DFT results

DFT (r2SCAN) run on triclinic Lu15Bi16ReO48 [P1, no. 1] (remark: the magnetic order is undecided) finished: largest site-resolved magnetic moment = 1.39 μ_B, magnetization = 0.02 T, min(E_non-FM) − EFM = 0.0 meV per magnetic atom
r²SCAN+U run on triclinic ZnNi9O10 [P-1, no. 2] finished: largest site-resolved magnetic moment = 1.67 μ_B, magnetization = 0.13 T, min(E_non-FM) − EFM = -96 meV per magnetic atom
DFT (r2SCAN) run on PbGd2O2 [I4/mmm] finished: largest site-resolved magnetic moment = 6.85 μ_B, magnetization = 0.00 T, absolute DOS spin polarization at EF = 0.00 %, min(E_non-FM) − EFM = -9 meV per magnetic atom
r²SCAN+rVV10 run on CoHF3 [P21/c] finished: largest site-resolved magnetic moment = 2.60 μ_B, magnetization = 0.00 T, min(E_non-FM) − EFM = -8 meV per magnetic atom
HSEsol run on Bi7Al16TaSe32 [I4] (remark: the magnetic order is undecided) finished: largest site-resolved magnetic moment = 1.12 μ_B, magnetization = 0.02 T
r²SCAN+rVV10 run on Ca2Cu3O5 [Cmmm] finished: largest site-resolved magnetic moment = 0.51 μ_B, magnetization = 0.00 T
DFT (r2SCAN) run on tetragonal CeZnGeO [P4/nmm, no. 129] finished: largest site-resolved magnetic moment = 0.49 μ_B, magnetization = 0.00 T, absolute DOS spin polarization at EF = 0.00 %, min(E_non-FM) − EFM = -13 meV per magnetic atom
DFT (r2SCAN) run on 2H-BaCoO3 (remark: the magnetic order is undecided) finished: largest site-resolved magnetic moment = 0.77 μ_B, magnetization = 0.18 T, absolute DOS spin polarization at EF = 100 %, min(E_non-FM) − EFM = 2 meV per magnetic atom [experiment: ordered moment = 0.53 μB (for Co, by neutron diffraction, on a powder)]
r²SCAN+rVV10 run on cubic Ti3InN [Pm-3m, no. 221] finished: largest site-resolved magnetic moment = 0.37 μ_B, magnetization = 0.00 T, absolute DOS spin polarization at EF = 0.00 %, min(E_non-FM) − EFM = -7 meV per magnetic atom
DFT (r2SCAN) run on CaLa12Ni6 [Im-3] (remark: the magnetic order is undecided) finished: largest site-resolved magnetic moment = 0.18 μ_B, magnetization = 0.03 T, absolute DOS spin polarization at EF = 4 %
DFT (r2SCAN) run on tetragonal MnNi4Zn3 [P4/mmm, no. 123] finished: largest site-resolved magnetic moment = 3.67 μ_B, magnetization = 0.59 T, absolute DOS spin polarization at EF = 12 %, min(E_non-FM) − EFM = 45 meV per magnetic atom
DFT (r2SCAN) run on monoclinic CoGa8Sn7F40 [C2, no. 5] (remark: the magnetic order is undecided) finished: largest site-resolved magnetic moment = 2.52 μ_B, magnetization = 0.04 T, min(E_non-FM) − EFM = 0.0 meV per magnetic atom
DFT (r2SCAN) run on hexagonal Ti5Sn4 [P63/mcm, no. 193] (remark: the magnetic order is undecided) finished: largest site-resolved magnetic moment = 0.50 μ_B, magnetization = 0.06 T, absolute DOS spin polarization at EF = 15 %, min(E_non-FM) − EFM = 0.0 meV per magnetic atom
DFT (r2SCAN) run on triclinic Hf12Sn3NbO32 [P1, no. 1] (remark: the magnetic order is undecided) finished: largest site-resolved magnetic moment = 0.43 μ_B, magnetization = 0.02 T, min(E_non-FM) − EFM = 0.0 meV per magnetic atom
r²SCAN0 run on monoclinic Ca23GaZr4O32 [Cm, no. 8] (remark: the magnetic order is undecided) finished: largest site-resolved magnetic moment = 0.16 μ_B, magnetization = 0.01 T
DFT (r2SCAN) run on tetragonal Co4Ni15Ge [P4/mmm, no. 123] (remark: the magnetic order is undecided) finished: largest site-resolved magnetic moment = 2.10 μ_B, magnetization = 0.97 T, absolute DOS spin polarization at EF = 70 %, min(E_non-FM) − EFM = 2 meV per magnetic atom
DFT (r2SCAN) run on Ag2P3O9 [P63/mcm] finished: largest site-resolved magnetic moment = 0.29 μ_B, magnetization = 0.06 T, absolute DOS spin polarization at EF = 96 %, min(E_non-FM) − EFM = 13 meV per magnetic atom
DFT (r2SCAN) run on Ruddlesden-Popper Sr3Mo2O7 finished: largest site-resolved magnetic moment = 0.82 μ_B, magnetization = 0.00 T, absolute DOS spin polarization at EF = 0.00 %, min(E_non-FM) − EFM = -135 meV per magnetic atom
DFT (r2SCAN) run on orthorhombic TaFe2B2 [Pmc21, no. 26] finished: largest site-resolved magnetic moment = 2.40 μ_B, magnetization = 0.00 T, absolute DOS spin polarization at EF = 0.00 %, min(E_non-FM) − EFM = -19 meV per magnetic atom
DFT (r2SCAN) run on cubic Fe2TiAl [Fm-3m, no. 225] finished: largest site-resolved magnetic moment = 1.88 μ_B, magnetization = 0.27 T, absolute DOS spin polarization at EF = 67 %, min(E_non-FM) − EFM = 64 meV per magnetic atom [experiment: Fe2TiAl (phase not stated): saturation moment per atom = 0.0275 μB (4.2 K)]
r²SCAN+U run on Ni2VO2(BO3) [P21212] finished: largest site-resolved magnetic moment = 1.70 μ_B, magnetization = 0.00 T, min(E_non-FM) − EFM = -54 meV per magnetic atom
r²SCAN0 run on rhombohedral BiMg15Si8O32 [R-3m, no. 166] (remark: the magnetic order is undecided) finished: largest site-resolved magnetic moment = 0.11 μ_B, magnetization = 0.02 T
DFT (r2SCAN) run on tetragonal NdCr2Si2C [P4/mmm, no. 123] (remark: 4f moments left out) finished: largest site-resolved magnetic moment = 1.47 μ_B, magnetization = 0.00 T, absolute DOS spin polarization at EF = 0.00 %, min(E_non-FM) − EFM = -14 meV per magnetic atom [experiment: saturation moment per atom = 0.31 μB (CeMg2Si2 type, 2 K, polycrystal average, not easy-axis value, magnetization)]
DFT (r2SCAN) run on Ni2VTe3 [P21/m] finished: largest site-resolved magnetic moment = 1.32 μ_B, magnetization = 0.00 T, absolute DOS spin polarization at EF = 0.00 %